First-principles data

HSE06 run on monoclinic ordered ZnTe0.5Se0.5 in Cm, #8 finished: calculated band gap = 1.9 eV; vs experiment: ZnTe0.5Se0.5 (alloy, F-43m): band gap 2.3 eV
AM05 run on La3SnO in Pm-3m, +1.6% biaxial strain in the (001) plane finished: V/N = 25 Å³ per atom
PBEsol run on rhombohedral Cs2RbMg3H9 in R-3m, #166, uniaxial strain ε = -2% along [11-20] finished: softest optical mode frequency at q = 0 (negative if unstable) = 57.05 cm-1
SevenNet-l3i5 (machine-learned potential) run on monoclinic Ba2SrPbPt2O6 in Cm, #8, -0.8% equibiaxial strain in (010) (remark: without LO-TO splitting) finished: highest-frequency Γ mode without LO–TO splitting = 534 cm-1
PBEsol run on orthorhombic Zn3MoN4 in Pmn21, #31, -2% equibiaxial strain in (001) finished: calculated Eg (direct) = 2.381 eV
r2SCAN run on zinc-blende Si0.5Ge0.5, +2.4% equibiaxial strain in (110) (remark: without LO-TO splitting) finished: highest-frequency Γ mode without LO–TO splitting = 407 cm-1; vs experiment: Si0.5Ge0.5 (diamond-type random alloy, Fd-3m): highest zone-centre phonon 490 cm⁻¹ (film, 300 K, Raman scattering)
PET-MAD-S 1.6 (machine-learned potential) run on cubic ordered Cd0.75Zn0.25S in P-43m, #215 finished: V/N = 24 Å³ per atom
TPSSh run on CuAu-ordered CuInS2 in P-4m2, +1% biaxial strain in the (100) plane finished: calculated Eg (direct) = 0.731 eV, energy difference ΔE with respect to the unstrained lattice = 1.084 meV per atom, mean biaxial stress (tension positive) = 1.201 GPa; vs experiment: unstrained CuInS2 (tetragonal, I-42d): band gap 1.5 eV (direct)
PBEsol run on HgPb2ICl3 in Cm finished: formation enthalpy = -0.9 eV/atom
r2SCAN+D3(BJ)-ATM run on sphalerite zinc telluride, +3% shear, axes [001] and [110] finished: static k value = 10; vs experiment: unstrained ZnTe (zincblende, F-43m): static permittivity 10.1 (single crystal, clamped)
HSE06 run on KCoO2 in P4/nmm, +2% biaxial strain in the (001) plane (remark: not the ground state) finished: maximum site-projected spin moment = 2.914 μB, energy difference ΔE with respect to the unstrained lattice = 6.643 meV per atom, mean biaxial stress (tension positive) = 3.602 GPa
r2SCAN+D3(BJ) run on trigonal aluminum telluride (Al2Te3) in P3m1, #156 finished: calculated band gap = 0.9 eV; vs experiment: Al2Te3 (phase not stated): band gap 2.4 eV
HSE06 run on trigonal MgTlBiCl6 in P312, #149 finished: V/N = 32 Å³ per atom
PET-OMAD-S (machine-learned potential) run on trigonal MgCd2S3 in P-3m1, #164, -1.5% equibiaxial strain in (0001) finished: V/N = 19 Å³ per atom
PET-OMAD-S (machine-learned potential) run on tetragonal Ta3In in P4/mmm, #123, uniaxial strain ε = +0.8% along [001] finished: V/N = 18 Å³ per atom
WC run on orthorhombic TaVSn in Imma, #74, at the lattice parameters of TaVAl finished: density of states within about 0.2 eV of the Fermi energy = 0.751 states/eV per atom
PBEsol run on tetragonal SrNiZnGe2 in I4mm, #107 finished: incompressibility = 77 GPa
PET-MAD-S 1.6 (machine-learned potential) run on K4SeTe in P4/mmm finished: polycrystalline shear modulus in the Voigt-Reuss-Hill approximation = 7.68 GPa, modulus of elasticity (Hill average) = 19.79 GPa, single-crystal elastic constant C11 = 25.46 GPa, single-crystal elastic constant C12 = 11.42 GPa, single-crystal elastic constant C13 = 9.66 GPa, single-crystal elastic constant C33 = 27.86 GPa
r2SCAN run on rhombohedral NaScSe2 in R3m, #160 finished: highest Γ-point phonon frequency of the simulation cell = 296.2 cm-1
CHGNet 0.3.0 (machine-learned potential) run on tetragonal Sr2CuZnO4 in P4/mmm, #123, +2% equibiaxial strain in (001) finished: V/N = 16 Å³ per atom
PBEsol+D3 run on diamond (carbon), uniaxial strain ε = -0.5% along [110] finished: calculated band gap = 4.4 eV; vs experiment: unstrained C (diamond, Fd-3m): band gap 5.47 eV
r2SCAN run on monoclinic strontium metaphosphate (SrP2O6) in C2/m, #12 finished: V/N = 11 Å³ per atom; vs experiment: SrP2O6 (P21/c): volume 13.76 Å³/atom (diffraction)
PBEsol run on trigonal Rh3NiGa2 in P-3m1, #164, +1.5% shear, axes [0001] and [11-20] (remark: without LO-TO splitting) finished: highest-frequency Γ mode without LO–TO splitting = 248 cm-1
r2SCAN run on trigonal BaZrSb2O8 in P-3m1, #164, at the lattice parameters of BaZrP2O8 finished: softest optical mode frequency at q = 0 (negative if unstable) = -212.9 cm-1
LDA run on MnFeAgAl3 in I4/mmm finished: magnetization M = 0.4 μB/atom
HSE06 run on orthorhombic Mg3Au2Cu in Cmmm, #65, at the lattice parameters of Mg3Ir2Cu (remark: without LO-TO splitting) finished: highest-frequency Γ mode without LO–TO splitting = 344 cm-1
r2SCAN+rVV10 run on orthorhombic PtPbSeTe in Pmn21, #31 (remark: without LO-TO splitting) finished: highest-frequency Γ mode without LO–TO splitting = 224 cm-1
PBEsol run on trigonal SrBePH in P3m1, #156 finished: V/N = 15 Å³ per atom
r2SCAN run on trigonal LaMn2Sb2 in P-3m1, #164 finished: transverse wave speed cT in a polycrystalline solid = 2.210 km/s, ΘD (elastic) = 244.9 K
LDA run on orthorhombic HfGaAl in Imma, #74 finished: V/N = 16 Å³ per atom
SevenNet-l3i5 (machine-learned potential) run on Ir5Pt3 in P4/mmm, on the lattice of Ir5Rh3 finished: softest optical mode frequency at q = 0 (negative if unstable) = 47.63 cm-1
PET-OMat-S (machine-learned potential) run on orthorhombic In2AlBAs4 in Amm2, #38 finished: formation enthalpy = 0.0 eV/atom